First-principles data

Bi2MnMgS4Br2 [#12], As_S center (4-fold site), 1 in every 12 substituted by r2SCAN (remark: not the ground state) → unit-cell edge length a 12.71 Å, lattice parameter b 3.921 Å, c lattice constant 9.680 Å, average distance from the dopant site to its 4 nearest neighbors 2.686 Å, relative change in mean atomic volume 0.728 %
AgLaMg [#157] by r2SCAN → unit-cell edge length a 7.922 Å, c lattice constant 4.346 Å
PdCu2SiTe4 [#121] by r2SCAN → unit-cell edge length a 6.035 Å, c lattice constant 11.47 Å
UNCl [#129], Se_Cl center, 12.5% Se doping by PBEsol → unit-cell edge length a 3.812 Å, c lattice constant 6.925 Å, average distance from the dopant site to its 13 nearest neighbors 3.174 Å, relative change in mean atomic volume -0.769 %
NiB [Cmcm], O substituting for B, 12.5% O by r2SCAN → unit-cell edge length a 3.114 Å, lattice parameter b 7.477 Å, c lattice constant 2.847 Å, average distance from the dopant site to its 2 nearest neighbors 1.454 Å, relative change in mean atomic volume 4.723 %
chalcopyrite ZnSiP2 [#122], Se_Si center, 1 in every 8 substituted by HSE06 → unit-cell edge length a 5.425 Å, c lattice constant 10.59 Å, average distance from the dopant site to its 4 nearest neighbors 2.491 Å, relative change in mean atomic volume 2.027 %
AlAuNiZr [#164] by r2SCAN → unit-cell edge length a 4.262 Å, c lattice constant 8.388 Å, ρ 9.407 g/cm^3, average distance from each atom to its closest neighbor 2.558 Å, shortest interatomic distance 2.532 Å
γ-AlTi [#123], In_Ti center, 1 in every 16 substituted by r2SCAN → unit-cell edge length a 2.824 Å, c lattice constant 4.076 Å, average distance from the dopant site to its 12 nearest neighbors 2.880 Å, relative change in mean atomic volume 1.241 %
GaCd2CuTe4 [#121] by HSE06 → unit-cell edge length a 6.284 Å, c lattice constant 12.70 Å, ρ 5.753 g/cm^3, average distance from each atom to its closest neighbor 2.684 Å, mean Te–neighbor distance (4 nearest neighbors) 2.733 Å
ordered In0.5Ga1.5NAs [#35] by r2SCAN → unit-cell edge length a 7.272 Å, lattice parameter b 7.443 Å, c lattice constant 5.193 Å
ZrHf3N [#221] by r2SCAN → unit-cell edge length a 4.509 Å
Ga2CuTe4 [#121] by r2SCAN → unit-cell edge length a 5.751 Å, c lattice constant 12.46 Å, ρ 5.748 g/cm^3, average distance from each atom to its closest neighbor 2.593 Å, shortest interatomic distance 2.580 Å
SrHgAs2O7 [P-1], S substituting for O (site 3 of 7), 3.57% S by HSE06 → unit-cell edge length a 5.905 Å, lattice parameter b 7.320 Å, c lattice constant 7.674 Å, mean distance between the dopant and the closest atom 2.079 Å, relative change in mean atomic volume 3.003 %
Cu3Au2 [#83] by r2SCAN → unit-cell edge length a 6.201 Å, c lattice constant 3.632 Å
BaZn2 [Imma], Sr substituting for Ba, 1 in 8 by r2SCAN → unit-cell edge length a 4.999 Å, lattice parameter b 8.067 Å, c lattice constant 7.575 Å, average distance from the dopant site to its 16 nearest neighbors 3.561 Å, relative change in mean atomic volume -1.135 %
Bi3Te2Se2 [#12] by PBEsol → unit-cell edge length a 14.06 Å, lattice parameter b 4.355 Å, c lattice constant 7.403 Å, angle between the a and c axes of the conventional cell 94.36 °
Al3Fe2Si [#227], Ge_Al center, 1 in every 12 substituted by r2SCAN → unit-cell edge length a 10.68 Å, average distance from the dopant site to its 14 nearest neighbors 2.770 Å, relative change in mean atomic volume 0.238 %
ordered Cd0.25Hg0.75Te [#31], Ag_Hg center (site 2 of 2), 1 in every 12 substituted by r2SCAN → unit-cell edge length a 9.226 Å, lattice parameter b 7.991 Å, c lattice constant 7.622 Å, average distance from the dopant site to its 4 nearest neighbors 2.771 Å, relative change in mean atomic volume -1.045 %
Sn3AuNa2 [#194] by r2SCAN → unit-cell edge length a 9.683 Å, c lattice constant 7.549 Å [measured: a = 9.585, c = 7.516 Å (single crystal, single-crystal X-ray diffraction)]
Mg2GeO4 [R-3] by r2SCAN → unit-cell edge length a 14.23 Å, c lattice constant 9.578 Å
beta-AlAgO2, Ir_Ag center, 1 in every 8 substituted by HSE06 → unit-cell edge length a 5.418 Å, lattice parameter b 6.949 Å, c lattice constant 5.415 Å, average distance from the dopant site to its 4 nearest neighbors 2.141 Å, relative change in mean atomic volume -0.840 %
InNi3C [#166] by r2SCAN → unit-cell edge length a 5.428 Å, c lattice constant 6.645 Å
CdCu2SiSe2Te2 [#42], Ag_Cu center, 10% Ag doping by HSE06 → unit-cell edge length a 8.400 Å, lattice parameter b 8.534 Å, c lattice constant 11.49 Å, average distance from the dopant site to its 4 nearest neighbors 2.694 Å, relative change in mean atomic volume 1.190 %
ZnRhScMg [#216] by r2SCAN → unit-cell edge length a 6.420 Å, ρ 5.964 g/cm^3, average distance from each atom to its closest neighbor 2.780 Å, shortest interatomic distance 2.780 Å